{"compound": "SnTeTh2", "space_group": "#166", "method": "r²SCAN", "V/N [Å³/atom]": 32.6}
{"compound": "Ge2P2S6", "space_group": "#7", "method": "r2SCAN+rVV10", "V/N [Å³/atom]": 22.8}
{"compound": "CaPdSr", "space_group": "#62", "method": "GGA-PBE", "V/N [Å³/atom]": 30.2}
{"compound": "beta-As2Mg3", "space_group": "#164", "expt.": "As2Mg3 (Pn-3m): volume = 22.70 Å³/atom (diffraction)", "method": "r²SCAN", "V/N [Å³/atom]": 21.2}
{"compound": "H2Rh2Zn", "space_group": "#44", "method": "GGA-PBEsol", "V/N [Å³/atom]": 9.0}
{"compound": "AlGaY", "space_group": "#187", "method": "r2SCAN+rVV10", "V/N [Å³/atom]": 21.2}
{"compound": "CeB2", "space_group": "P6/mmm", "method": "r²SCAN", "V/N [Å³/atom]": 12.3}
{"compound": "AgCl2K", "space_group": "#31", "method": "r2SCAN+rVV10", "V/N [Å³/atom]": 25.0}
{"compound": "Hf2RuPdSn2", "space_group": "P-4m2", "method": "r²SCAN", "V/N [Å³/atom]": 21.2}
{"compound": "MgPbPd2", "space_group": "#225", "method": "GGA-PBEsol", "V/N [Å³/atom]": 17.5}
{"compound": "KNaB2O4", "space_group": "R3", "method": "r²SCAN", "V/N [Å³/atom]": 12.6}
{"compound": "Sr4Zr3(CN2)10", "space_group": "P21212", "method": "r²SCAN", "V/N [Å³/atom]": 16.4}
{"compound": "Cl6SZr", "space_group": "#2", "method": "r2SCAN+rVV10", "V/N [Å³/atom]": 27.7}
{"compound": "B2SZr2", "space_group": "#194", "method": "r2SCAN+rVV10", "V/N [Å³/atom]": 13.1}
{"compound": "AuInZr6", "space_group": "#225", "method": "r²SCAN", "V/N [Å³/atom]": 21.6}
{"compound": "K2TeO3", "space_group": "P-3", "expt.": "volume = 20.11 Å³/atom (diffraction)", "method": "r2SCAN+rVV10", "V/N [Å³/atom]": 19.5}
{"compound": "Ta3Te2", "space_group": "#139", "method": "r2SCAN+rVV10", "V/N [Å³/atom]": 22.3}
{"compound": "NaVWO6", "space_group": "P1", "method": "r²SCAN", "V/N [Å³/atom]": 12.0}
{"compound": "NiPS", "space_group": "#31", "expt.": "NiPS (P213): volume = 14.16 Å³/atom (diffraction)", "method": "r²SCAN", "V/N [Å³/atom]": 14.6}
{"compound": "S5Sc4Tb", "space_group": "#87", "method": "GGA-PBEsol", "V/N [Å³/atom]": 17.8}
{"compound": "BaGe2HgSe6", "space_group": "#5", "method": "GGA-PBE", "V/N [Å³/atom]": 31.2}
{"compound": "Ba3CCu2N4", "space_group": "#115", "method": "r²SCAN", "V/N [Å³/atom]": 18.6}
{"compound": "Si3Y", "space_group": "#139", "method": "r²SCAN", "V/N [Å³/atom]": 17.7}
{"compound": "AgBiBr6Na2", "space_group": "#146", "method": "r2SCAN+rVV10", "V/N [Å³/atom]": 29.8}